PBEsol run on SnSiO4 (I41/a) (remark: without LO-TO splitting) finished: highest optical phonon frequency at Γ = 885 cm⁻¹
PBEsol run on PbHgO2 (R-3m) (remark: without LO-TO splitting) finished: highest optical phonon frequency at Γ = 621 cm⁻¹
PBEsol run on delafossite YCuO2 (R-3m) (remark: without LO-TO splitting) finished: highest optical phonon frequency at Γ = 679 cm⁻¹
MACE-MPA-0+D3(BJ) (machine-learned potential) run on B3N2P (I-4m2) (remark: doubtful: it relaxed to a cell whose proportions differ from the given one's by over 8%; without LO-TO splitting) finished: highest optical phonon frequency at Γ = 767 cm⁻¹
PBE run on SrHgO2 (R-3m) (remark: without LO-TO splitting) finished: highest optical phonon frequency at Γ = 614 cm⁻¹
PW91 run on WNb3 (P4/mmm) (remark: without LO-TO splitting) finished: highest optical phonon frequency at Γ = 234 cm⁻¹
PBEsol run on antifluorite Mg2Sn (Fm-3m), at 1.5 gigapascals (remark: without LO-TO splitting) finished: highest optical phonon frequency at Γ = 227 cm⁻¹ [lab value: Mg2Sn (antifluorite, Fm-3m) at ambient pressure: highest zone-centre phonon = 221 cm⁻¹ (ceramic, 300 K, Raman spectroscopy)]
MACE-MPA-0 (machine-learned potential) run on TaRhCoAl (P4mm) (remark: without LO-TO splitting) finished: highest optical phonon frequency at Γ = 307 cm⁻¹
PBEsol run on CsCl-type ZrOs (remark: without LO-TO splitting) finished: highest optical phonon frequency at Γ = 187 cm⁻¹
PBEsol run on NbC (P-6m2) (remark: without LO-TO splitting) finished: highest optical phonon frequency at Γ = 515 cm⁻¹ [lab value: NbC (Fm-3m): zone-centre TO phonon = 17 THz, or 567 cm⁻¹ (zone-centre optical mode, TO and LO not distinguished)]
PBEsol+D3(BJ) run on rock-salt NaBr (Fm-3m), at 2 GPa (remark: without LO-TO splitting) finished: highest optical phonon frequency at Γ = 183 cm⁻¹ [lab value: NaBr (Fm-3m): highest zone-centre phonon = 135 cm⁻¹ (film, far-infrared transmission)]
PBEsol run on LiAlSi (F-43m) (remark: without LO-TO splitting) finished: highest optical phonon frequency at Γ = 372 cm⁻¹
PBEsol run on YBi2O4I (P4/mmm) (remark: without LO-TO splitting) finished: highest optical phonon frequency at Γ = 519 cm⁻¹
PBEsol run on CaZn2P2 (P-3m1), at 5 gigapascals (remark: without LO-TO splitting) finished: highest optical phonon frequency at Γ = 322 cm⁻¹
r²SCAN run on fluorite-type CoSi2 (Fm-3m), at 10 gigapascals (remark: without LO-TO splitting) finished: highest optical phonon frequency at Γ = 379 cm⁻¹
PBEsol run on WPdSi (F-43m) (remark: without LO-TO splitting) finished: highest optical phonon frequency at Γ = 257 cm⁻¹
PET-OMat-S (machine-learned potential) run on AlB2-type ZrB2 (P6/mmm), (11-20) biaxial strain, ε = -2.4% (remark: without LO-TO splitting) finished: highest optical phonon frequency at Γ = 815 cm⁻¹
PBE run on hexagonal close-packed Y (remark: without LO-TO splitting) finished: highest optical phonon frequency at Γ = 152 cm⁻¹
PET-OMAD-S (machine-learned potential) run on CuMgPdSn (F-43m) (remark: without LO-TO splitting) finished: highest optical phonon frequency at Γ = 245 cm⁻¹
PET-OMAD-S (machine-learned potential) run on w-AlN, at 15 gigapascals (remark: without LO-TO splitting) finished: highest optical phonon frequency at Γ = 765 cm⁻¹ [lab value: AlN (F-43m): highest zone-centre phonon = 646 cm⁻¹ (film, infrared spectroscopic ellipsometry)]
PBEsol run on cassiterite (SnO2) (remark: without LO-TO splitting) finished: highest optical phonon frequency at Γ = 734 cm⁻¹ [lab value: highest zone-centre phonon = 773 cm⁻¹ (rutile (cassiterite), Raman)]
PBE run on CsCl-type CsBr (remark: without LO-TO splitting) finished: highest optical phonon frequency at Γ = 55 cm⁻¹ [lab value: highest zone-centre phonon = 76.39 cm⁻¹ (measured phonon dispersion)]
PBEsol run on marcasite-type OsP2 (remark: without LO-TO splitting) finished: highest optical phonon frequency at Γ = 539 cm⁻¹
PET-OMAD-S (machine-learned potential) run on cubic SrF2 (Fm-3m), at 3 gigapascals (remark: without LO-TO splitting) finished: highest optical phonon frequency at Γ = 298 cm⁻¹ [lab value: SrF2 (fluorite, Fm-3m) at ambient pressure: highest zone-centre phonon = 383 cm⁻¹ (300 K)]